DFT-PBEsol gives Ti2Cu3 (space group P4/nmm) an enthalpy of formation of -0.1 eV per atom. Experimentally, it has a formation enthalpy of -46.8 kJ/mol (calorimetry). optPBE-vdW gives Ti2FeIr (space group Fm-3m) an enthalpy of formation of -0.7 eV per atom. DFT (LDA) gives Au4CuIn (space group Cmmm) (remark: doubtful: it includes the strain energy of another functional's geometry) an enthalpy of formation of 0.0 eV per atom. DFT (r2SCAN) gives epsilon-Cu3Sn (space group Pmmn) an enthalpy of formation of 0.0 eV per atom. Measurements on Cu3Sn (Pmmn) find a formation enthalpy of -32.8 kJ/mol (orthorhombic Cu3Ti type). r2SCAN+D3(BJ)-ATM gives AuSn4Sb (space group R-3m) an enthalpy of formation of 0.1 eV per atom. DFT-PBEsol predicts that Sc2GaS (space group P6_3/mmc) has an enthalpy of formation of -1.3 eV per atom. DFT-PBEsol predicts that CdZn2Sb2 (space group P-3m1) has an enthalpy of formation of 0.0 eV per atom. DFT (r2SCAN) predicts that MnGaB (space group C2/m) has an enthalpy of formation of 0.0 eV per atom. DFT (LDA) gives Pt4CoNi (space group P4/mmm) (superlattice period 1 + 1) an enthalpy of formation of -0.1 eV per atom. PET-OMat-S (machine-learned potential) predicts that CeS2 (space group Fm-3m) has an enthalpy of formation of -1.8 eV per atom. When CeS2 (phase not stated) is measured, the formation enthalpy is -153.9 kcal/mol (298 K). DFT-PBEsol gives Hg5ZnS2Te4 (space group P3m1) an enthalpy of formation of -0.2 eV per atom. AM05 gives SrNiPdGaSi (space group P4/nmm) (1 + 1 superlattice) (remark: doubtful: it includes the strain energy of another functional's geometry) an enthalpy of formation of -0.7 eV per atom. DFT-PBEsol gives Au3Sn (space group Imm2) an enthalpy of formation of 0.0 eV per atom. DFT (LDA) predicts that SrAlBi2 (space group P4/mmm) (remark: doubtful: it includes the strain energy of another functional's geometry) has an enthalpy of formation of -0.3 eV per atom. DFT (r2SCAN) predicts that Ti6InSn (space group Pmm2) (1 + 1 superlattice) has an enthalpy of formation of -0.3 eV per atom. hybrid DFT (HSE06) predicts that NaSrZnBi (space group F-43m) has an enthalpy of formation of -0.5 eV per atom. optPBE-vdW gives ordered Ba0.5Ca0.5Si2 (space group P6/mmm) (superlattice period 1 + 1) an enthalpy of formation of -0.3 eV per atom. DFT (r2SCAN) gives K2Ga2O2TeS (space group Pmm2) (superlattice period 1 + 1) an enthalpy of formation of -1.2 eV per atom. optB88-vdW gives CaGeN (space group P4/nmm) an enthalpy of formation of -0.8 eV per atom. DFT (r2SCAN) predicts that Hf4Co2NiPd (space group Pmm2) (2 + 2 superlattice) has an enthalpy of formation of -0.4 eV per atom. DFT (LDA) predicts that NbPd2 (space group Immm) has an enthalpy of formation of -0.5 eV per atom. PET-OMat-S (machine-learned potential) gives MgZnC3 (space group P2/c) (superlattice period 2 + 2) an enthalpy of formation of 0.3 eV per atom. DFT (r2SCAN) predicts that Y3PtZn2 (space group P4/mmm) has an enthalpy of formation of -0.7 eV per atom. DFT-PBEsol gives EuCaMgPAs (space group Cmc2_1) an enthalpy of formation of -1.1 eV per atom. hybrid DFT (HSE06) predicts that Rb2InGaAs2H2 (space group P3m1) (2 + 2 superlattice) has an enthalpy of formation of -0.4 eV per atom. OFR2 predicts that B2 CoFe (space group Pm-3m) has an enthalpy of formation of -0.1 eV per atom. DFT (r2SCAN) gives CdSiAsP (space group I2_12_12_1) (superlattice period 1 + 1) an enthalpy of formation of -0.2 eV per atom. hybrid DFT (HSE06) gives ordered Sr1.5Ca0.5CuSb (space group P-4m2) an enthalpy of formation of -0.6 eV per atom. DFT-PBEsol predicts that Ta2W (space group P4/mmm) has an enthalpy of formation of -0.1 eV per atom. DFT (r2SCAN) gives V3Mo3RhGa (space group R-3) (superlattice period 2 + 2) an enthalpy of formation of -0.2 eV per atom. DFT (r2SCAN) gives SrCaIr2O6 (space group Amm2) (1 + 1 superlattice) an enthalpy of formation of -1.9 eV per atom. optB88-vdW gives Ba2Au3Al4As (space group P-4m2) (remark: doubtful: it includes the strain energy of another functional's geometry) an enthalpy of formation of -0.7 eV per atom.